La3IrSn3Ge2 (P-62m), (10-10) surface plane, film 6.6 angstroms in thickness; BLYP (remark: doubtful: it includes the strain energy of another functional's geometry); surface formation energy 0.37 J m-2
NiAs-type AlP (P6_3/mmc), Pt substitutional on Al (Pt_Al), 1 out of 18; mBEEF; DOS near E_F (about ±0.4 eV) 0.103 states/eV per atom
CsZnAs (C2/m), (010) surface plane, film 8.3 angstroms in thickness; r2SCAN meta-GGA; surface formation energy 0.44 J m-2
Sc6IrO12 (R-3); HSE06 hybrid DFT; theoretical largest gap near E_F 2.708 eV; theoretical E_LUMO − E_HOMO 2.016 eV; maximum spin magnetic moment on a single atom 1.716 μ_B
A15 V3Sn (Pm-3n), Pd substitutional on Sn (Pd_Sn), 1 out of 8; AM05 (remark: doubtful: it includes the strain energy of another functional's geometry); substitutional energy 0.13 eV
ScV2B6 (P6/mmm), neutral V vacancy, 27-atom cell; HSE06 hybrid DFT; DOS near E_F (about ±0.4 eV) 0.175 states/eV per atom
EuAgSeF, (101) film, about 11 Å thick; DFT (PBEsol); DOS near E_F (about ±0.2 eV) 2.494 states/eV per atom; spin polarization near E_F 98.47 %; maximum spin magnetic moment on a single atom 6.721 μ_B
V3S4 (C2/m), (110) surface, 6.1 Å film; DFT (PBEsol) (remark: not the ground state); surface formation energy 1.07 J m-2
Ti5Rh4Pd (P4/mmm), (110) surface plane, film 8.2 angstroms in thickness; r2SCAN meta-GGA; surface formation energy 1.92 J m-2
4H-SnS2 (P63mc), Te substituting for Sn, 1 in 18; rev-vdW-DF2; theoretical largest gap near E_F 0.903 eV; theoretical E_LUMO − E_HOMO 0.903 eV [observed: undoped SnS2 (4-layer polytype, P63mc): band gap = 2.22 eV (optical absorption)]
RuNi (P3m1), (11-20) surface plane, film 3.9 angstroms in thickness; HSE06 hybrid DFT; theoretical bandgap energy 0.00 eV
ordered In0.4Al0.6P0.4As0.6 (Cm); r2SCAN meta-GGA; theoretical largest gap near E_F 1.716 eV; theoretical E_LUMO − E_HOMO 1.716 eV
ZrNbSe4 (P2/m), two-dimensional structure, number of layers: 1; rVV10; DOS near E_F (about ±0.2 eV) 0.480 states/eV per atom
Mg2AuAg (Fm-3m), Ca substitutional on Mg (Ca_Mg), 1 out of 16; DFT (PBEsol); DOS near E_F (about ±0.4 eV) 0.291 states/eV per atom
ordered Ba0.5Sr0.5O (P-6m2), (11-20) surface plane, film 9.1 angstroms in thickness; rigid-ion Morse (force field); surface formation energy 0.97 J m-2
LaPdGa2Si (Imm2), (100) surface plane, film 12.5 angstroms in thickness; optB88-vdW (remark: doubtful: it includes the strain energy of another functional's geometry); surface formation energy 1.19 J m-2
PdTl2F5 (P4/mmm), neutral F self-interstitial (F_i), cell size N_atoms = 32; DFT-LDA (remark: doubtful: the k-mesh, or the interpolation on it, may be too coarse); DOS near E_F (about ±0.4 eV) 0.131 states/eV per atom
Sc6GeTe5 (C2/m); r2SCAN+SOC; DOS near E_F (about ±0.4 eV) 0.550 states/eV per atom
Li2TlCl3, slab cut parallel to the (010) plane, ca. 8 Å thick, in the ordered crystal's own setting, outermost Tl sites occupied by Rb; r2SCAN meta-GGA; E_vac − E_VBM 6.25 eV
ordered Cd0.5Mg0.125Zn0.375S0.25Te0.75 (Cm); r2SCAN meta-GGA; atomic volume 29.9 Å3/atom
Au4Cu (I4/m); EAM (force field); bulk modulus K 198 GPa
BSF (P21/m), neutral S interstitial, 24-atom cell, from the pure elements; DFT-LDA (remark: doubtful: it includes the strain energy of another functional's geometry); E_f 1.34 eV
La2BiSbO4Te2 (Amm2); TM; atomic volume 20.3 Å3/atom
TaNb2CN2 (P3m1), Se substitutional on C (Se_C) (site 1 of 2), 1 out of 8; HSE06 hybrid DFT; substitutional energy 4.51 eV